Simulation summary

With LDA, we obtain for Al2AsSb in P-4m2 a hole effective mass mh* harmonically averaged over directions of 0.208 m_e, an isotropic shear modulus μ (Hill approximation) of 36.52 GPa, a Young's modulus E in the Hill approximation of 92.11 GPa, a C11 of 120.7 GPa and a C12 of 26.03 GPa.
Calculations on S5 Se3 Sn4 in Pm (Pm order with 50% unlike pairs) with r²SCAN+D3(BJ) yield a volume of 24.3 Å3/atom.
Calculations on Ge1 O8 Pb2 Si1 in C2/m with mBJ yield a calculated bandgap energy of 0.53 eV.
With MACE-MPA-0 (machine-learned potential), we obtain for CeC3O6H3 in R3m a volume of 10.6 Å3/atom. Experiment gives it a volume of 10.49 Å³/atom (296 K, diffraction).
With GGA-PBEsol, we obtain for half-Heusler MnPtSn in F-43m (-2% biaxial strain in the (111) plane) a net magnetization of 1.15 μ_B/atom. Experiment gives unstrained MnPtSn (F-43m) a saturation moment per atom of 1.17 μB (ground state).
With LDA, we obtain for Au2 Hg1 Si1 in P-6m2 (at 0.5 GPa) an electronic DOS in a window of about ±0.4 eV centered on the Fermi energy of 0.313 states/eV per atom.
With GGA-PBEsol, we obtain for La2ScAlO6 in C2/m (-1.5% biaxial strain in the (100) plane) (remark: doubtful) a hole effective mass mh* harmonically averaged over directions of 1.408 m_e.
With HSE, we obtain for Cl2 Cs1 Rb1 in P4/mmm a calculated bandgap energy of 6.13 eV.
With GGA-PBEsol, we obtain for Mo1 O6 W1 in P4/nmm a volume of 13.9 Å3/atom.
Calculations on Co8 Ge3 Si1 in Imm2 (at 16 GPa) with GGA-PBEsol yield a longest Ge bond length in the first coordination shell of 2.536 Å and a volume strain εV of -5.737 %.
With rev-vdW-DF2, we obtain for Cd1 Se2 Sn1 in P4/nmm a volume of 26.8 Å3/atom.
Calculations on a sheet of GaTe (-1% biaxial strain in its plane) with GGA-PBEsol yield an average nearest-neighbor distance ⟨dNN⟩ of 2.544 Å, an out-of-plane distance between the outermost atoms of 5.027 Å, a shortest bond length from Te to its first coordination sphere of 2.653 Å and a longest Te bond length in the first coordination shell of 2.653 Å.
Calculations on Li1 O3 W1 in R-3c (on the lattice of LiOsO3) with GGA-PBEsol yield an electronic DOS in a window of about ±0.2 eV centered on the Fermi energy of 0.296 states/eV per atom, an isotropic shear modulus μ (Hill approximation) of 92.11 GPa, a Young's modulus E in the Hill approximation of 240.4 GPa, a C11 of 349.1 GPa, a C12 of 110.9 GPa and a C13 of 163.6 GPa.
With PBE+U, we obtain for LiMnPO4 in Pnma a net magnetization of 0.00 μ_B/atom.
Calculations on Al6 Nb1 Ta2 in C222 with GGA-PBEsol yield an electronic DOS in a window of about ±0.2 eV centered on the Fermi energy of 0.721 states/eV per atom.
Calculations on Co3 Fe1 Mn1 Ni3 in P-4m2 (+2% biaxial strain in the (001) plane, other dimensions held) with GGA-PBE yield a net magnetization of 1.55 μ_B/atom.
With LDA, we obtain for B2 HfCo an electronic DOS in a window of about ±0.2 eV centered on the Fermi energy of 1.043 states/eV per atom and a largest local magnetic moment (spin contribution) of 0.000 μB.
Calculations on Nb1 O4 Sn1 in P2/c with GGA-PBEsol yield a mass per unit volume of 6.200 g/cm³, an average nearest-neighbor distance ⟨dNN⟩ of 1.980 Å, a lattice parameter a of 4.968 Å, a cell parameter along the b axis of 5.723 Å, a lattice parameter c of 5.196 Å and an angle between the a and c axes of the conventional cell of 92.17 °.
With GGA-PBE, we obtain for Mg1 O8 Zn7 in Pm (-0.5% uniaxial strain along [001]) a longest O bond length in the first coordination shell of 2.011 Å and an average lateral strain of 0.173 %.
With GGA-PBEsol, we obtain for Ba2 Hf1 O6 Zr1 in Fm-3m (-3% biaxial strain in the (001) plane) (remark: doubtful) a hole effective mass mh* harmonically averaged over directions of 1.152 m_e.
Calculations on V2SbAsS6 in Cm (on the lattice of V2PAsS6) with LDA yield a net magnetization of 0.39 μ_B/atom.
With SCAN, we obtain for Al3 Co1 Ni1 Ru1 in P3m1 (remark: doubtful: it includes the strain energy of another functional's geometry) a formation enthalpy of -0.76 eV/atom.
With PET-OMat-S (machine-learned potential), we obtain for Mn2Mo in P63/mmc a min. optical phonon freq. at Γ (imag. as negative) of 101.9 cm^-1.
Calculations on C15 RbBi2 with GGA-PBEsol yield a formation enthalpy of -0.31 eV/atom.